akimotoite (MgO₃Si) (R3̄), (0001) biaxial strain, ε = -1.5%
functional: GGA-PBE
volume: 8.8 Å³/atom
measured: unstrained MgO3Si (R-3): volume = 8.75 Å³/atom (diffraction)